| compound | space group | case | measured | theory | remark | result |
|---|---|---|---|---|---|---|
| Y3GaInN5 | Imm2, #44 | - | - | PET-OMat-S+D3(BJ) (machine-learned potential) | without LO-TO splitting | top optical phonon 603 cm-1 |
| KLiO | P4/nmm | - | - | DFT (PBEsol) | - | energy of formation -1.46 eV/atom |
| Ba3Ti2S6 | I4/mmm, #139 | - | - | MS-B86bl | doubtful: it includes the strain energy of another functional's geometry | energy of formation -1.75 eV/atom |
| Rb2Ag2SeTe | P-6m2, #187 | (10-10) plane strained biaxially by -1% | - | vdW-DF3-opt2 | without LO-TO splitting | top optical phonon 164 cm-1 |
| ScSb2O4Cl | P4/mmm, #123 | - | - | mBJ | - | calculated smallest direct gap 2.355 eV |
| Cd2Be2SSe3 | P3m1, #156 | - | - | DFT (PBEsol) | doubtful | static permittivity 9.4 |
| cubic perovskite BaFeO3 | - | - | saturation moment per atom 0.7 μB (cubic perovskite, powder, in a saturating field, magnetisation) | LAK | - | net moment 0.80 μB/atom |
| Nb2Co | I4/mcm | - | - | HSE06 hybrid DFT | - | calculated band gap 0.00 eV |
| MgGa2Se2Te2 | C2, #5 | (100) plane strained biaxially by -1% | - | MACE-MPA-0 (machine-learned potential) | - | energy relative to the unstrained cell 0.905 meV/atom; mean in-plane stress, positive in tension -0.487 GPa |
| WRuIr2 | P4/mmm, #123 | - | - | HISS | - | calculated band gap 0.00 eV |
| Ba2Mg3CdSb4 | C222, #21 | - | - | HSE06 hybrid DFT | - | volume 30.8 Å³/atom |
| ZrV2N | P4/nmm, #129 | - | - | HSE06 hybrid DFT | - | lowest optical phonon at the zone centre (negative if imaginary) -99.41 cm⁻¹ |
| Ir4SbAs3Se4 | R3 | - | - | SCAN | doubtful: it includes the strain energy of another functional's geometry | energy of formation -0.56 eV/atom |
| Sc2RuIn | P4/mmm | at 4.5 GPa | - | WC | - | density of states within about 0.2 eV of the Fermi level 0.355 states/eV per atom; mean Fermi velocity 5.472 10⁵ m/s |
| YTaAs | I4/mmm, #139 | - | - | HSE06 hybrid DFT | doubtful | density of states within about 0.4 eV of the Fermi level 0.451 states/eV per atom |
| Ra2HgSeO6 | Fm-3m, #225 | - | - | DFT (PBEsol) | - | density of states within about 0.2 eV of the Fermi level 0.664 states/eV per atom; shear modulus (Hill average) 22.93 GPa; Young's modulus (Hill average) 64.37 GPa; elastic constant C11 119.7 GPa; elastic constant C12 107.4 GPa; elastic constant C44 50.74 GPa |
| La2Pd2GeAs | P-6m2 | - | - | PET-OMAD-S (machine-learned potential) | - | shear modulus (Hill average) 28.71 GPa; Young's modulus (Hill average) 77.94 GPa; elastic constant C11 155.1 GPa; elastic constant C12 100.6 GPa; elastic constant C13 64.31 GPa; elastic constant C33 97.22 GPa |
| LaYO2Te | I4mm | - | - | DFT (PBEsol) | without LO-TO splitting | top optical phonon 466 cm-1 |
| MnPtNi2 | I-4m2, #119 | - | - | AM05 | - | density of states within about 0.4 eV of the Fermi level 1.581 states/eV per atom; spin polarisation near the Fermi level 9.18 %; largest spin moment on one atom 3.180 μB |
| Ti2TaSi3 | P2/m, #10 | - | - | DFT (PBEsol) | - | lowest optical phonon at the zone centre (negative if imaginary) 36.71 cm⁻¹ |
| HfZrBi | I4/mmm, #139 | - | - | HSE06 hybrid DFT | without LO-TO splitting | top optical phonon 261 cm-1 |
| CaRuO3 | Cmcm, #63 | - | Debye temperature 607 K (polycrystal, calorimetric, low-temperature heat capacity) | r2SCAN meta-GGA | - | shear modulus (Hill average) 91.69 GPa; Young's modulus (Hill average) 235.4 GPa; Poisson's ratio (Hill average) 0.284; longitudinal speed of sound in a polycrystal 7.337 km/s; transverse speed of sound in a polycrystal 4.030 km/s; elastic Debye temperature 599.1 K |
| HgHfBr6 | R-3, #148 | - | - | r2SCAN meta-GGA | - | energy of formation -1.29 eV/atom |
| Ti3Mo2Al | P4/mmm, #123 | - | - | EAM (force field) | doubtful: it relaxed to a cell whose proportions differ from the given one's by over 8% | volume 16.9 Å³/atom |